Computed values

According to vdW-DF-cx, hexagonal ruthenium (P6₃/mmc, No. 194) has an average Fermi velocity of 5.161 10⁵ m/s. According to LDA, Nb2MnB2 (P4/mbm) (no spin) (remark: doubtful: it includes the strain energy of another functional's geometry) has an energy referenced to the solution from a ferromagnetic initial guess of 3.19 meV per Mn atom. At the MACE-MPA-0 (machine-learned potential) level, CsCl-type rhodium aluminide shows a formation energy per atom of -1.11 eV/atom. When RhAl (Pm-3m) is measured, the formation enthalpy is -1.102 eV/atom (powder, direct synthesis calorimetry). At the PBEsol level, YSc2InN4 (R-3m) shows an incompressibility of 191 GPa.